DFT results

- ordered Zr0.75Ti0.25O2 in P1: r²SCANh (remark: without LO-TO splitting) highest-frequency Γ mode without LO–TO splitting 783 cm^-1
- HgBeTe2 in I-42d: HSEsol (remark: without LO-TO splitting) highest-frequency Γ mode without LO–TO splitting 473 cm^-1
- Mn1 O8 Pd2 Zn2 in C2/m: DFT (r2SCAN) (remark: without LO-TO splitting) highest-frequency Γ mode without LO–TO splitting 678 cm^-1
- P1 Sr1 in P-62m: DFT (r2SCAN) (remark: without LO-TO splitting) highest-frequency Γ mode without LO–TO splitting 425 cm^-1
- Ba5 O13 V3 in P63/m: DFT (r2SCAN) (remark: without LO-TO splitting) highest-frequency Γ mode without LO–TO splitting 882 cm^-1
- Mg2WO5 in Cmcm: DFT (r2SCAN) (remark: without LO-TO splitting) highest-frequency Γ mode without LO–TO splitting 889 cm^-1
- Al2GeTe in P-4m2: HSEsol (remark: without LO-TO splitting) highest-frequency Γ mode without LO–TO splitting 385 cm^-1
- YInO3 in P63cm: r²SCANh (remark: without LO-TO splitting) highest-frequency Γ mode without LO–TO splitting 652 cm^-1 [measured: highest zone-centre phonon 611 cm⁻¹ (powder, 295 K, Raman)]
- CaZrSi2O7 in C2: r²SCAN+rVV10 (remark: without LO-TO splitting) highest-frequency Γ mode without LO–TO splitting 1040 cm^-1
- Mg6 O8 Si1 in Fm-3m: r²SCANh (remark: without LO-TO splitting) highest-frequency Γ mode without LO–TO splitting 673 cm^-1
- O6 Sn1 Ti2 in P-31m: r²SCAN+rVV10 (remark: without LO-TO splitting) highest-frequency Γ mode without LO–TO splitting 751 cm^-1
- Cd2 Cu1 Ga1 Te4 in I-4: r²SCAN+rVV10 (remark: without LO-TO splitting) highest-frequency Γ mode without LO–TO splitting 208 cm^-1